Computed values

According to HSE06, cubic FeSi₂ in Fm3̄m (+1% biaxial strain in the (111) plane) has a calculated band gap of 0.00 eV. Experiment gives unstrained FeSi2 (beta (orthorhombic), Cmce) a band gap of 0.81 eV (single crystal, 4 K, optical transmission).
At the HSE06 level, tetragonal BaMnAs in P4/nmm (at 4.5 GPa) (remark: doubtful: it relaxed to a cell whose proportions differ from the given one's by over 8%) shows a calculated band gap of 0.00 eV.
According to revM06, triclinic ordered GaSe₀.₂₅S₀.₇₅ in P1 has a calculated band gap of 3.85 eV.
According to HSE06, monoclinic ordered RuAs₁.₅P₀.₅ in Pm has a calculated band gap of 0.87 eV.
At the PBEsol level, tetragonal GeSe₂ in I4̄2d (at 8 GPa) (remark: doubtful: the gap is so narrow that the bands may be crossed or inverted) shows a calculated band gap of 0.11 eV. In the lab, GeSe2 (amorphous) at ambient pressure shows an optical gap of 2.25 eV.
At the r2SCAN+SOC level, hexagonal Sc₆PtTe₂ in P6̄2m shows a calculated band gap of 0.00 eV.
According to rSCAN, rhombohedral Co₄Sb₄SeS₃ in R3 (on the lattice of Ir4Sb4SeS3) has a calculated band gap of 0.77 eV.
At the HSE06 level, trigonal Fe₆BN₂ in P3̄1m (at 15 GPa) shows a calculated band gap of 0.00 eV.